{"formula": "ferroelectric LiTaO3", "xc": "r2SCAN", "calculated widest gap near the Fermi level [eV]": 4.361, "calculated gap between filled and empty levels [eV]": 4.361, "lab value": "band gap = 4.7 eV"}
{"formula": "TiSnPt2Se8", "case": "Fe dopant on a Pt site (Fe_Pt) (site 1 of 2) in a sheet, sublattice concentration 1/6", "xc": "HSE06", "calculated widest gap near the Fermi level [eV]": 0.842, "calculated gap between filled and empty levels [eV]": 0.842, "net spin moment of the cell [μB]": 2, "largest spin moment on one atom [μB]": 2.618}
{"formula": "Zn3Ga2Se6", "sg": "R3", "case": "B substituting for Zn, 1 in 9", "xc": "HSE06", "calculated widest gap near the Fermi level [eV]": 1.891, "calculated gap between filled and empty levels [eV]": 0.000}
{"formula": "CsK2InCl6", "sg": "R3", "xc": "HSEsol", "calculated widest gap near the Fermi level [eV]": 5.121, "calculated gap between filled and empty levels [eV]": 5.121}
{"formula": "ScInGaN3", "sg": "C2/m", "xc": "r2SCAN", "calculated widest gap near the Fermi level [eV]": 1.976, "calculated gap between filled and empty levels [eV]": 1.976}
{"formula": "K3MnH5", "sg": "I4/mcm", "case": "neutral interstitial Mn (Mn_i), 36-atom simulation cell", "xc": "DD-RSH-CAM", "remark": "not the ground state; doubtful", "calculated widest gap near the Fermi level [eV]": 1.949}
{"formula": "Ba2GeTe2F2", "sg": "P-4m2", "case": "Sb dopant on a Te site (Sb_Te), sublattice concentration 1/8", "xc": "r2SCAN", "calculated widest gap near the Fermi level [eV]": 0.397, "calculated gap between filled and empty levels [eV]": 0.000}
{"formula": "Cd4Zn4S5Te3", "sg": "P3m1", "case": "Se dopant on a S site (Se_S) (site 5 of 5), sublattice concentration 1/15", "xc": "HSE06", "calculated widest gap near the Fermi level [eV]": 0.654, "calculated gap between filled and empty levels [eV]": 0.654}
{"formula": "Sn2GeSi2", "sg": "P1", "case": "Sb dopant on a Sn site (Sb_Sn) (site 2 of 4), sublattice concentration 1/12", "xc": "HSE06", "calculated widest gap near the Fermi level [eV]": 0.632, "calculated gap between filled and empty levels [eV]": 0.000}
{"formula": "Ga2TaSbO8", "sg": "Cmmm", "xc": "r2SCAN", "calculated widest gap near the Fermi level [eV]": 2.344, "calculated gap between filled and empty levels [eV]": 2.344}
{"formula": "InGa7P6Sb2", "sg": "Pm", "xc": "optPBE-vdW", "calculated widest gap near the Fermi level [eV]": 0.342, "calculated gap between filled and empty levels [eV]": 0.342}
{"formula": "GaCl", "sg": "C2/m", "case": "neutral Cl on the Ga site (Cl_Ga), 32-atom simulation cell", "xc": "B3LYP", "remark": "doubtful", "calculated widest gap near the Fermi level [eV]": 0.523, "net spin moment of the cell [μB]": 0.000}
{"formula": "cation-ordered rocksalt Li3NbO4", "case": "Zn dopant on a Nb site (Zn_Nb), sublattice concentration 1/4", "xc": "HSE06", "calculated widest gap near the Fermi level [eV]": 3.237, "calculated gap between filled and empty levels [eV]": 0.000, "net spin moment of the cell [μB]": 3, "largest spin moment on one atom [μB]": 0.633}
{"formula": "ThTl2F6", "sg": "P-62m", "xc": "HSE06", "calculated widest gap near the Fermi level [eV]": 4.764, "calculated gap between filled and empty levels [eV]": 4.764}
{"formula": "Fe-langasite Sr3Fe3Si2NbO14", "case": "B dopant on a Si site (B_Si), sublattice concentration 1/6", "xc": "r2SCAN", "remark": "not the ground state", "calculated widest gap near the Fermi level [eV]": 1.610, "calculated gap between filled and empty levels [eV]": 0.000}
{"formula": "SrPbTeO6", "sg": "P312", "case": "neutral Te interstitial, 27-atom cell", "xc": "DSH+SOC", "calculated widest gap near the Fermi level [eV]": 3.934, "calculated gap between filled and empty levels [eV]": 3.934}
{"formula": "Ag3AsO4", "sg": "P-1", "case": "neutral O-site vacancy (V_O) (site 3 of 4), 32-atom simulation cell", "xc": "TASK", "calculated widest gap near the Fermi level [eV]": 1.503, "calculated gap between filled and empty levels [eV]": 1.503, "lab value": "undoped Ag3AsO4 (P-43n): band gap = 1.6 eV (powder)"}
{"formula": "MnAlSi", "sg": "I4mm", "xc": "r2SCAN", "calculated widest gap near the Fermi level [eV]": 0.867, "calculated gap between filled and empty levels [eV]": 0.867}
{"formula": "Mg2Zn3S4Se", "sg": "Cm", "xc": "HSE06", "calculated widest gap near the Fermi level [eV]": 3.281, "calculated gap between filled and empty levels [eV]": 3.281}
{"formula": "In2Te5", "sg": "C2/m", "case": "neutral In-site vacancy (V_In), 35-atom simulation cell", "xc": "HSE06+D3(BJ)", "calculated widest gap near the Fermi level [eV]": 1.235, "calculated gap between filled and empty levels [eV]": 0.000}
{"formula": "RhFeNi2O6", "sg": "R3", "xc": "HSE06", "calculated widest gap near the Fermi level [eV]": 1.113, "calculated gap between filled and empty levels [eV]": 0.429, "largest spin moment on one atom [μB]": 4.087}
{"formula": "K3NO3", "sg": "I4cm", "xc": "CAM-B3LYP", "remark": "doubtful", "calculated widest gap near the Fermi level [eV]": 4.517}
{"formula": "Cd6S4SeTe", "sg": "R3", "case": "In dopant on a Cd site (In_Cd) (next to 3 S and 1 Se), sublattice concentration 1/12", "xc": "HSE06", "calculated widest gap near the Fermi level [eV]": 0.990, "calculated gap between filled and empty levels [eV]": 0.000}
{"formula": "Sc3In3Al2N8", "sg": "P3m1", "case": "Zn substituting for Al (site 2 of 2), 1 in 4", "xc": "HSE06", "calculated widest gap near the Fermi level [eV]": 1.697, "calculated gap between filled and empty levels [eV]": 0.186, "net spin moment of the cell [μB]": 1, "largest spin moment on one atom [μB]": 0.351}